When BeHg2Zn2Se5 (space group I-4m2) (ε_[100] = +1.2%, uniaxial) is calculated with HSE, the cell volume per atom is 24.2 A^3/atom.

When CsPdBr3 (space group C2/m) (+1.5% (100) biaxial strain) is calculated with PET-OMat-S (machine-learned potential), the cell volume per atom is 41.3 A^3/atom.

We ran CAM-B3LYP on HfZr2SiO8 (space group I-42m) (at 15 GPa) and found that its cell volume per atom is 10.1 A^3/atom.

We ran rVV10 on ScAs3Se6 (space group R3m) and found that its cell volume per atom is 24.2 A^3/atom.

When cadmium hafnate (CdHfO3) (space group R-3) is calculated with HSE, the cell volume per atom is 13.2 A^3/atom.

When Mg2SSe (space group P-4m2) is calculated with r²SCAN, the cell volume per atom is 24.3 A^3/atom.

When KNa2Au3SbP (space group R3m) is calculated with DFT-LDA, the cell volume per atom is 23.0 A^3/atom.

We ran GGA-PBEsol on RbAlSi (space group P-6m2) and found that its cell volume per atom is 29.6 A^3/atom.

When CoSnPb (space group Ima2) is calculated with r²SCAN, the cell volume per atom is 19.3 A^3/atom.

When Cs2BaCd2Se4 (space group C2/m) (ε_[100] = +3.6%, uniaxial) is calculated with r²SCAN, the cell volume per atom is 36.7 A^3/atom.

When magnesium dicarbide (MgC2) (space group P42/mnm) is calculated with DFT-LDA, the cell volume per atom is 12.2 A^3/atom.

We ran PET-OMat-S (machine-learned potential) on Pt2Ni2CuRu3 (space group Fmmm) and found that its cell volume per atom is 13.4 A^3/atom.

When MgYAu2Zn2 (space group P-3m1) is calculated with r²SCAN, the cell volume per atom is 18.9 A^3/atom.

We ran MS-B86bl on LiRhNiIn (space group F-43m) and found that its cell volume per atom is 14.1 A^3/atom.

When CdHg3SSe3 (space group Pm) is calculated with HISS, the cell volume per atom is 27.8 A^3/atom.

When ordered AlP0.75Sb0.25 (space group R3m) is calculated with optB88-vdW, the cell volume per atom is 22.9 A^3/atom.

When SrAg3Si2 (space group P6/mmm) is calculated with vdW-DF2, the cell volume per atom is 23.1 A^3/atom.

When sodium monosulfide (Na2S) (space group Pnma) is calculated with MACE-MPA-0+D3(BJ) (machine-learned potential), the cell volume per atom is 20.4 A^3/atom. In the lab, Na2S (Fm-3m) shows a volume of 23.39 Å³/atom (diffraction).

When YZnAsO (space group P4/nmm) is calculated with PET-MAD-S 1.6 (machine-learned potential), the cell volume per atom is 17.3 A^3/atom.

We ran DFT-LDA on CaCdH2O2F2 (space group Pm) and found that its cell volume per atom is 11.0 A^3/atom.

When HgAlSeI (space group P3m1) is calculated with GGA-PBEsol (remark: doubtful: it relaxed to a cell whose proportions differ from the given one's by over 8%), the cell volume per atom is 30.8 A^3/atom.

We ran rVV10 on HfSnS4 (space group P2/m) and found that its cell volume per atom is 23.3 A^3/atom.

We ran PET-OMat-S (machine-learned potential) on ordered Sn0.2Ge0.8 (space group Imma) (+2.4% (100) biaxial strain) and found that its cell volume per atom is 27.4 A^3/atom.

We ran EAM (force field) on TiPt2Cu (space group I4/mmm) and found that its cell volume per atom is 14.4 A^3/atom.